First-principles data

Formula  Symmetry  System  experimental value  Functional  Remark  Result
hexagonal ScCo3B2  P6/mmm, No. 191  -  -  DFT (r2SCAN)  -  bulk modulus 230 GPa
trigonal ordered Na0.5Li0.5SbO3  P-31m, No. 162  -  -  hybrid DFT (HSE06)  -  atomic volume 13 Å^3/atom
Li2CoH5  Cmcm  -  -  DFT (PBE)  -  crystal density 2.48 g/cm3; decomposition energy (negative if stable) 18 meV/atom; cohesive energy of the solid 2.70 eV atom⁻¹
cerussite (PbCO3)  Pnma, No. 62  -  volume 13.54 Å³/atom (diffraction)  r2SCAN+rVV10  -  atomic volume 13 Å^3/atom
rhombohedral La2CdS2I4  R-3m, No. 166  -  -  r2SCAN+rVV10  -  crystal density 4.93 g/cm3; decomposition energy (negative if stable) 32 meV/atom; cohesive energy of the solid 4.10 eV atom⁻¹
LuYAl2O6  Pmn21  -  -  DFT (PBE)  -  atomic volume 10 Å^3/atom
monoclinic WPN3  C2/c, No. 15  -  -  DFT (r2SCAN)  -  crystal density 8.50 g/cm3; decomposition energy (negative if stable) -16 meV/atom; cohesive energy of the solid 5.65 eV atom⁻¹; DOS at the Fermi level 0.05 per eV per atom
orthorhombic Bi2CuO2Br3  Cmcm, No. 63  gap: HSE06, wavelength: 589, thickness: 500  -  r2SCAN with spin-orbit coupling, by independent particles and with the shift to HSE06's gap  -  spread in the absorption edge across light polarizations with SOC 0.42 eV; upper limit of solar power conversion efficiency (PCE) for a 500 nm film with SOC included 8.3 %; IPA optical dielectric constant including spin-orbit interaction 5.74
tetragonal Tl2Cu3O4  I4/mmm, No. 139  -  -  DFT (r2SCAN)  the magnetic order is undecided  magnetic moment 0.1 μB/atom
orthorhombic Co2O(PO4)  Pnma, No. 62  -  -  r2SCAN+U  -  atomic volume 11 Å^3/atom
trigonal TiPdP8  P-31c, No. 163  -  -  DFT (r2SCAN)  -  maximum on-site magnetic moment 0.53 μ_B; net magnetization 0.00 T; absolute value of the spin polarization at EF 0.0 %; energy of the lowest non-ferromagnetic order relative to the ferromagnetic state -11.1 meV per magnetic atom
rhombohedral LiTcO3  R3c, No. 161  double counting: following, kelvin: 600  -  PBEsol+DMFT at 600 K, paramagnetic  -  PM-state E_gap (DMFT) 0.0 eV; DMFT mass renormalization 1.7; Sommerfeld coefficient γ per formula unit from DMFT 13.6 mJ/(mol K²); maximum single-axis long-lived local moment of the paramagnetic phase from DMFT 0.7 μ_B; largest equal-time local moment ⟨m_z²⟩^(1/2) from dynamical mean-field theory (DMFT) 1.87 μ_B